Formula	Space group	Case	Functional	Result	measured
triclinic Cs2Mg2RhSb3O12	P-1	-	a learned potential, on slabs that it relaxed and DFT didn't	weighted surface energy ⟨γ⟩ from the Wulff construction (slabs optimised with an ML potential, not with DFT) 0.85 J/m2; Wulff area fraction of the main facet family from slabs relaxed with a machine-learning potential but not with DFT 24 %; flatness of the equilibrium crystal shape from slabs relaxed with a machine-learning potential rather than DFT 1.01; Wulff shape elongation (MLIP-relaxed slabs, no DFT relaxation) 2.01; Wulff particle sphericity Ψ (surface slabs relaxed by a machine-learning force field, not DFT) 0.88	-
orthorhombic KLiO	Cmce	-	HSE	E_form -1.4 eV per atom	-
tetragonal Ru2MnSn	I4/mmm	-	r²SCAN	maximum local magnetic moment 3.63 μB; saturation magnetic polarisation Js 0.00 T; Fermi-level spin polarization magnitude 0.00 %; energy of the lowest non-ferromagnetic order relative to the ferromagnetic state -35 meV per magnetic atom	Ru2MnSn (Fm-3m): ordered moment 3.4 μB (for Mn, 15 K, neutron powder diffraction)
monoclinic NiSiP	P2_1/c	nonmagnetic calculation	r²SCAN	calculated band-gap energy 0.0 eV	-
hexagonal manganese arsenide	P6_3/mmc	-	r²SCAN	B0 78 GPa	-
tetragonal Y2WN2	P4/nmm	-	r²SCAN	volume 15 Å³/atom	-
tetragonal TlInTeO6	P4_2nm	-	r²SCAN+rVV10	volume 13 Å³/atom	-
TiAl3-type NbGa3	-	(101) face	r²SCAN	work function 4.4 eV	-